First-principles data

Calculations on NiPt2Si4Zr (#6) (-1.2% [001] uniaxial strain) with PET-OMat-S (machine-learned potential) yield a cell volume per atom of 15.6 Å³ per atom.
With MACE-MPA-0 (machine-learned potential), we obtain for AlGaO6Y2 (#146) a formation energy from the elements of -3.11 eV/atom.
Calculations on PbTiO3 (lead titanate) (#160) (at the lattice parameters of BaTiO3) with HSE yield a theoretical minimum direct band gap of 3.942 eV.
With GGA-PBE, we obtain for AlAsGaSb (#156) a second-order elastic constant C44 of 26.27 GPa.
Calculations on CuInSe2 (copper indium diselenide) (#194) with PBEsol+U yield a second-order elastic constant C11 of 60.25 GPa, a second-order elastic constant C12 of 32.51 GPa, a second-order elastic constant C13 of 42.84 GPa, a second-order elastic constant C33 of 182.8 GPa and a second-order elastic constant C44 of -1.92 GPa.
Calculations on Al4Ni3Pt (#146) with PET-OMat-S (machine-learned potential) yield a Voigt–Reuss–Hill shear modulus of 80.77 GPa, an isotropic Young's modulus in the Voigt–Reuss–Hill (VRH) scheme of 207.5 GPa, a second-order elastic constant C11 of 260.6 GPa, a second-order elastic constant C12 of 104.9 GPa, a second-order elastic constant C13 of 111.0 GPa and a second-order elastic constant C33 of 268.6 GPa.
With GGA-PBEsol, we obtain for CoAl (cobalt aluminide) (#166) (FM) a formation energy from the elements of -0.25 eV/atom. Measurements on CoAl (ξ) find a formation enthalpy of -110 kJ/mol, or -0.572 eV/atom.
With PET-OMat-S (machine-learned potential), we obtain for Mn2PtNi (Pmmm) a cell volume per atom of 13.6 Å³ per atom.
Calculations on AlAs4Ga4P (#119) with PBE+D3(BJ) yield an electron effective mass m* of 0.07 m_e.
Calculations on an isolated sheet of CrSbS3 (chromium antimony trisulfide) (ε_biax = +2.4% in plane) with WC yield an electronic density of states near the Fermi level (within about 0.2 eV) of 0.487 states/eV per atom, a degree of spin polarisation around EF of 99.13 %, a largest on-site spin moment of 3.175 Bohr magnetons, a strain-induced change in total energy of 5.475 meV per atom and a mean in-plane 2D stress (positive = tensile) of 1.339 N/m.
Calculations on CoCuInAl (P4mm) with PET-OMat-S (machine-learned potential) yield an incompressibility of 113 GPa.
With RPBE, we obtain for O4TaTi (#65) a cell volume per atom of 11.7 Å³ per atom.
Calculations on rutile iridium oxide (biaxially strained by +0.5% in the (110) plane) with GGA-PBE yield an ε⊥ (normal to the (110) plane) of -0.261 %.
With PBE+D3(BJ), we obtain for INdO (#129) (under 2 GPa) a net spin moment of 1.00 μB/atom.
With PBE+U, we obtain for SrNd3Ni2O8 (Amm2) a formation energy from the elements of -2.83 eV/atom.
Calculations on NiSi2 (nickel disilicide) (#225) with GGA-PBE yield a cell volume per atom of 13.4 Å³ per atom. Experimentally, it has a volume of 13.17 Å³/atom (diffraction).
Calculations on BaSrTa2O6 (Amm2) with PW91 (remark: doubtful: it includes the strain energy of another functional's geometry) yield a formation energy from the elements of -2.79 eV/atom.
With HSE06@PBE, we obtain for AlGaO3 (#8) (+3% [001] uniaxial strain) a theoretical energy band gap of 4.83 eV. In experiments on AlGaO3 (alloy, R-3c), the band gap is 6.45 eV (film, XPS energy-loss onset).
Calculations on CoInO3 (#155) (under 4 GPa) with r²SCAN yield a theoretical minimum direct band gap of 1.649 eV.
With PET-OMAD-S+D3(BJ) (machine-learned potential), we obtain for InAl2GaO6 (R3) (+2% biaxial strain in the (0001) plane) a strain-induced change in total energy of 10.84 meV per atom and an avg. in-plane stress (+ = tension) of 8.923 GPa.
With SevenNet-0 (machine-learned potential), we obtain for B8LaThW2 (#38) (biaxially strained by -0.75% in the (001) plane) a cell volume per atom of 11.4 Å³ per atom.
Calculations on GeSb2Te4 (GST124) (#119) (under 1 GPa) with RPBE yield a cell volume per atom of 32.6 Å³ per atom.
Calculations on face-centered cubic cobalt (FM) with DFT-LDA yield a cell volume per atom of 10.0 Å³ per atom. When Co (Fm-3m) is measured, the volume is 11.13 Å³/atom (diffraction).
With GFN1-xTB (tight binding), we obtain for face-centered cubic palladium (+0.5% [111] uniaxial strain) a strain-induced change in total energy of 0.076 meV per atom and a uniaxial stress (tension positive) of 0.321 GPa.
With WC, we obtain for Cl2NbS2 (#12) a hole effective mass mh* harmonically averaged over directions of 2.168 m_e.
Calculations on hexagonal iron telluride (-0.5% [0001] uniaxial strain) with r²SCAN yield a net spin moment of 1.05 μB/atom.
With PET-MAD-S 1.6+D3(BJ) (machine-learned potential), we obtain for WMoS2Se2 (P-6m2) (+1.5% uniaxial strain along [1-100]) a strain-induced change in total energy of 2.852 meV per atom and a uniaxial stress (tension positive) of 3.057 GPa.
With GGA-PBE, we obtain for N3Nb2Ta (#12) (under 2.5 GPa) a theoretical energy band gap of 0.00 eV.
With LAK, we obtain for Se5Ta2 (#12) (remark: doubtful) an electronic density of states near the Fermi level (within about 0.2 eV) of 0.053 states/eV per atom.
Calculations on Te (tellurium) (#12) with r²SCAN yield a length of lattice vector a of 7.637 Å, a lattice parameter b of 4.307 Å, a cell length c of 5.965 Å, a calculated density of 6.480 g cm⁻³, an average nearest-neighbor distance ⟨dNN⟩ of 3.057 Å and a conventional unit-cell parameter β of 90.94 degrees. In the lab, Te (hexagonal-rhombohedral, metallic, P3121) shows a density of 6.24 g/cm³.
Calculations on cubic BaTiO3 (Pm-3m) (at 6 GPa) with GW (G0W0@PBE) yield a theoretical energy band gap of 3.03 eV. Experiment gives BaTiO3 (Pm-3m) at ambient pressure a band gap of 3.41 eV (thermal gap from high-temperature equilibrium conductivity (above 600 C), conductivity minimum vs PO2).
Calculations on CdMnSeTe (#8) (+1.5% strain along [100], no Poisson relaxation) with r²SCAN yield a largest on-site spin moment of 4.188 Bohr magnetons.